Computed values

In experiments on CsPbBr3 (Pm-3m), the volume is 40.45 Å³/atom (diffraction). cubic CsPbBr3 was studied in RPBE, where its volume equals 46.4 Å³/atom.
Within PET-OMat-S (machine-learned potential), TiSiC2 (R3m) (+1% uniaxial strain along [0001]) is found to have a volume of 12.0 Å³/atom.
BeCd2ZnSe4 (Pm, no. 6) (+1.5% isotropic strain within the (100) plane) was studied in PBE, where its volume equals 25.2 Å³/atom.
Measurements on RuAl (Pm-3m) at ambient pressure find a volume of 13.39 Å³/atom (diffraction). B2 RuAl (Pm-3m, no. 221) (at a pressure of 12 GPa) was studied in PET-MAD-S 1.6 (machine-learned potential), where its volume equals 12.6 Å³/atom.